DFT results

δ-WN [P-6m2], (11-20) surface, 10.0 Å film | PBEsol | density of states within about 0.2 eV of the Fermi energy: 0.471 states/eV per atom
MnZn intermetallic [Pm-3m], (1 1 0) surface, 8.3 Å thick | PBEsol | specific surface energy: 1.86 J/m²
In4Te2SeS [Pm], isolated sheet, 2 monolayers | PBEsol+D3(BJ) (remark: doubtful) | VBM depth below vacuum: 5.04 eV
lithium copper fluoride (LiCu2F5) [Cmcm], (0 0 1) surface, 4.9 Å thick | r2SCAN | net spin moment: 0.25 Bohr magnetons per atom
In2AlPAs2 [Cm] | SevenNet-l3i5 (machine-learned potential) | maximum zone-centre vibrational frequency of the computational cell: 407.8 cm⁻¹
(1 0 0) rutile iridium oxide surface, 6.8 Å thick | PBE | specific surface energy: 1.89 J/m²
Ge5Si7 [P3m1], neutral Ge vacancy (V_{Ge}) (site 4 of 5), supercell of 36 atoms | r2SCAN | calculated energy gap between occupied and unoccupied states: 0.000 eV
(1 1 0) zinc-blende gallium nitride surface [F-43m], 7.9 Å thick | PET-OMat-S (machine-learned potential) | specific surface energy: 1.75 J/m²
(11-20) γ-molybdenum monocarbide surface [P-6m2], 8.7 Å thick | PBE | density of states within about 0.2 eV of the Fermi energy: 0.446 states/eV per atom
orthorhombic tin selenide [Pnma], isolated sheet, layer count 1 | HSE06 | VBM depth below vacuum: 4.65 eV; vs observed: SnSe (orthorhombic (GeS-type, Pnma)): ionisation energy 4.92 eV ((100) face, XPS secondary cut-off)
orthorhombic germanium monosulfide, isolated sheet, layer count 1 | HSE06@PBE | calculated minimum direct band gap: 2.497 eV; vs observed: bulk GeS (Pnma): smallest direct gap 1.7 eV (single crystal, 20 K, photoreflectance)
Li2Mn3NbO8 [C2/m] | PBE | maximum spin magnetic moment on a single atom: 3.140 μ_B